Simulation summary

1. AlCd$_{2}$AgSe$_{4}$ (space group Amm2): r2SCAN+D3(BJ) (remark: doubtful: it includes the strain energy of another functional's geometry) ΔE vs. I$\bar{4}$2m order 94.94 meV/atom
2. stannite ZnCu$_{2}$GeSe$_{4}$ (space group I$\bar{4}$2m), (110) plane strained biaxially by +0.75%: MS1 computed E$_{g}$ 0.00 eV [expt.: unstrained ZnCu2GeSe4 (I-4): band gap = 1.38 eV (powder, diffuse reflectance)]
3. W$_{8}$Nb (space group I4/mmm): GFN1-xTB (tight binding) atomic volume 16.8 Å^3/atom
4. chalcopyrite ZnSiP2 (space group I-42d): PBEsol atomic volume 18.7 Å^3/atom
5. PdK$_{2}$O$_{2}$ (space group Immm): HSE06 computed E$_{g}$ 3.28 eV
6. CrNb$_{5}$ (space group Cmmm), (001) plane strained biaxially by -1%: SevenNet-l3i5 (machine-learned potential) E(ε) − E(0) 1.776 meV/atom, direction-averaged in-plane stress σ$_{ip}$ (positive for tension) -1.607 GPa
7. Al$_{4}$Ga$_{2}$P$_{5}$As (space group P3m1): PBEsol harmonic average of the effective mass of holes over crystal directions 0.343 m_e, Hill-averaged shear modulus G$_{H}$ 46.76 GPa, aggregate Young's modulus Y (VRH) 118.2 GPa, elastic constant C$_{11}$ 154.9 GPa, elastic constant C$_{12}$ 52.68 GPa
8. MnAu9Cu2 (space group P4/mmm), at 15 GPa: r²SCAN lattice constant a 3.967 Å, c-axis length 11.59 Å, crystallographic density D$_{x}$ 17.80 g/cm3, mean NN distance 2.758 Å, shortest center-to-vertex distance in the Cu coordination polyhedron 2.743 Å, d$_{max}$ from Cu to its first coordination shell 2.805 Å